{"compound": "wurtzite-derived Zn2PN3", "method": "r²SCAN", "calculated band gap E_g [eV]": 3.13, "measured": "band gap = 3.8 eV (powder, 295 K, diffuse reflectance)"}
{"compound": "CaHf2(CN2)2N2", "space_group": "R-3m", "method": "HSE06", "calculated band gap E_g [eV]": 3.76}